We ran DFT-r2SCAN on monoclinic Cu3Si (C2/m, no. 12) and found that its shear modulus G is 56.5 GPa, its modulus of elasticity in tension is 152 GPa, its Poisson's coefficient ν is 0.34, its crystal density is 7.79 g cm⁻³, its bulk modulus B is 161 GPa and its universal anisotropy index A^U is 1.4.
We ran DFT-r2SCAN on Er2Ti2O7 pyrochlore and found that its shear modulus G is 114 GPa, its modulus of elasticity in tension is 290 GPa, its Poisson's coefficient ν is 0.27, its crystal density is 7.14 g cm⁻³, its bulk modulus B is 211 GPa and its universal anisotropy index A^U is 0.03. Experiment gives it a density of 7000 kg/m³ and a bulk modulus of 220 GPa (cubic pyrochlore, powder, high-pressure XRD equation of state).
When Tl3B3S10 (P-1) is calculated with DFT-r2SCAN, the shear modulus G is 10.4 GPa, the modulus of elasticity in tension is 26.8 GPa, the Poisson's coefficient ν is 0.29, the crystal density is 4.45 g cm⁻³, the bulk modulus B is 19.1 GPa and the universal anisotropy index A^U is 3.1.
When monoclinic Cr3RhAs4 (P2/m, no. 10) is calculated with DFT-r2SCAN, the shear modulus G is 59.4 GPa, the modulus of elasticity in tension is 152 GPa, the Poisson's coefficient ν is 0.28, the crystal density is 6.98 g cm⁻³, the bulk modulus B is 114 GPa and the universal anisotropy index A^U is 0.57.
We ran DFT-r2SCAN on Cu6InO8 (Fm-3m) and found that its shear modulus G is 41.3 GPa, its modulus of elasticity in tension is 114 GPa, its Poisson's coefficient ν is 0.37, its crystal density is 5.42 g cm⁻³, its bulk modulus B is 150 GPa and its universal anisotropy index A^U is 0.02.
When rhombohedral BaSr4Al9 (R-3m, no. 166) is calculated with DFT-r2SCAN, the shear modulus G is 34.6 GPa, the modulus of elasticity in tension is 82.6 GPa, the Poisson's coefficient ν is 0.19, the crystal density is 3.37 g cm⁻³, the bulk modulus B is 44.7 GPa and the universal anisotropy index A^U is 0.15.
We ran r2SCAN+rVV10 on rhombohedral SiAs2Te4 (R-3m, no. 166) and found that its shear modulus G is 29.5 GPa, its modulus of elasticity in tension is 71.0 GPa, its Poisson's coefficient ν is 0.20, its crystal density is 6.09 g cm⁻³, its bulk modulus B is 36.6 GPa and its universal anisotropy index A^U is 1.6.
When triclinic AgMnO3 (P-1, no. 2) is calculated with r2SCAN+U, the shear modulus G is 53.6 GPa, the modulus of elasticity in tension is 143 GPa, the Poisson's coefficient ν is 0.34, the crystal density is 6.23 g cm⁻³, the bulk modulus B is 141 GPa and the universal anisotropy index A^U is 1.1.
When monoclinic SrCu(SeO3)2 (C2/c, no. 15) is calculated with DFT-r2SCAN, the shear modulus G is 22.8 GPa, the modulus of elasticity in tension is 59.5 GPa, the Poisson's coefficient ν is 0.30, the crystal density is 4.39 g cm⁻³, the bulk modulus B is 45.3 GPa and the universal anisotropy index A^U is 1.8.
When rhombohedral In2Ti6Si2O(PO4)12 (R-3, no. 148) is calculated with DFT-r2SCAN, the shear modulus G is 49.4 GPa, the modulus of elasticity in tension is 123 GPa, the Poisson's coefficient ν is 0.24, the crystal density is 3.08 g cm⁻³, the bulk modulus B is 78.8 GPa and the universal anisotropy index A^U is 0.36.
We ran DFT-r2SCAN on monoclinic SrGe3S4 (Pm, no. 6) and found that its shear modulus G is 26.1 GPa, its modulus of elasticity in tension is 64.3 GPa, its Poisson's coefficient ν is 0.23, its crystal density is 4.02 g cm⁻³, its bulk modulus B is 39.1 GPa and its universal anisotropy index A^U is 1.0.
We ran DFT-r2SCAN on orthorhombic AgF2 (Cmce, no. 64) and found that its shear modulus G is 20.1 GPa, its modulus of elasticity in tension is 53.6 GPa, its Poisson's coefficient ν is 0.33, its crystal density is 5.79 g cm⁻³, its bulk modulus B is 49.6 GPa and its universal anisotropy index A^U is 4.3. As measured, AgF2 (Pbca) has a density of 5.942 g/cm³ (293 K).
When YPt6Zn (P4/mmm) is calculated with DFT-r2SCAN, the shear modulus G is 71.5 GPa, the modulus of elasticity in tension is 192 GPa, the Poisson's coefficient ν is 0.34, the crystal density is 17.2 g cm⁻³, the bulk modulus B is 207 GPa and the universal anisotropy index A^U is 0.41.
We ran DFT-r2SCAN on tetragonal VPt2Au (P4/mmm, no. 123) and found that its shear modulus G is 63.8 GPa, its modulus of elasticity in tension is 173 GPa, its Poisson's coefficient ν is 0.35, its crystal density is 17.2 g cm⁻³, its bulk modulus B is 195 GPa and its universal anisotropy index A^U is 0.66.
When tetragonal Mn3Au5 (P4/mmm, no. 123) is calculated with DFT-r2SCAN, the shear modulus G is 34.0 GPa, the modulus of elasticity in tension is 93.7 GPa, the Poisson's coefficient ν is 0.38, the crystal density is 14.3 g cm⁻³, the bulk modulus B is 129 GPa and the universal anisotropy index A^U is 6.9.
When orthorhombic SrCa2Ge4 (Immm, no. 71) is calculated with DFT-r2SCAN, the shear modulus G is 32.2 GPa, the modulus of elasticity in tension is 79.1 GPa, the Poisson's coefficient ν is 0.23, the crystal density is 4.36 g cm⁻³, the bulk modulus B is 48.1 GPa and the universal anisotropy index A^U is 0.20.